| formula | symmetry | case | functional | result | lab value |
|---|---|---|---|---|---|
| LaAl<sub>4</sub> | I4/mmm, #139 | - | r²SCAN | V/N 21.2 Å^3/atom | - |
| SrCaS<sub>4</sub> | I422, #97 | - | a calculation of effective masses (r2SCAN on HSE06+D3's structure, without spin-orbit coupling) | minimum eigenvalue of the hole effective-mass tensor 0.36 m₀; m<sub>h</sub>* along the heaviest direction 2.01 m₀; VB1–VB2 splitting at the VBM 1.35 eV; minimum energy separation to the next conduction band for states near the CBM 0.50 eV; smallest energy separation to the next band among states near the valence band maximum 1.23 eV | - |
| GeNbS2 | P63/mmc | wavelength: 633, thickness: 10 | GGA-PBE | smallest principal value of ħω_p 2.23 eV; reflectivity R(λ = 633 nm) 46 %; Q<sub>LSP</sub> (−ε′/ε″) at 633 nm 0.00; CIE L* 71; a* (+ red, − green) 4; CIELAB b* -1 | - |
| SnSiP | P-3m1 | - | r2SCAN, from the Fermi surface | average unscreened plasma frequency 4.40 eV | - |
| TaNbSe<sub>2</sub>Cl<sub>2</sub> | Pmn2<sub>1</sub>, #31 | - | optB86b-vdW | V/N 20.8 Å^3/atom | - |
| BiInTeSe<sub>2</sub> | P3m1, #156 | - | HSE06+D3 | net magnetization 0.00 μB per atom | - |
| KLi<sub>5</sub>Se<sub>3</sub> | Imm2, #44 | - | r²SCAN | high-frequency dielectric constant ε<sub>∞</sub> 3.94 | - |
| Ca2Al3Si4 | Cmc21 | - | r²SCAN | ρ<sub>calc</sub> 2.70 g cm⁻³; energy relative to competing phases 194 meV atom⁻¹; cohesive energy E<sub>c</sub> 3.91 eV per atom; DOS(E<sub>F</sub>) 0.33 per eV per atom | - |
| LiZn<sub>2</sub>Ga | Fm-3m, #225 | - | GGA-PBE | enthalpy of formation -0.15 eV per atom | - |
| SrO | P63/mmc | - | the Bethe-Salpeter equation (on r2SCAN's bands) | BSE binding energy of the lowest singlet exciton 0.653 eV; energy of the first bright exciton relative to the lowest singlet exciton 188 meV; total oscillator strength per unit volume of the lowest-energy bright exciton 1.76 per nm³; oscillator strength of the first bright exciton along its strongest polarization direction 5.3 per nm³; singlet–triplet energy gap ΔE<sub>ST</sub> 36.3 meV | - |
| BeGeP<sub>2</sub> | I-42d, #122 | - | DD-r2SCANH with spin-orbit coupling | theoretical energy band gap 1.62 eV | - |
| CsCl-type LaCd | Pm-3m | - | r²SCAN | V/N 30.4 Å^3/atom | volume 29.66 Å³/atom (diffraction) |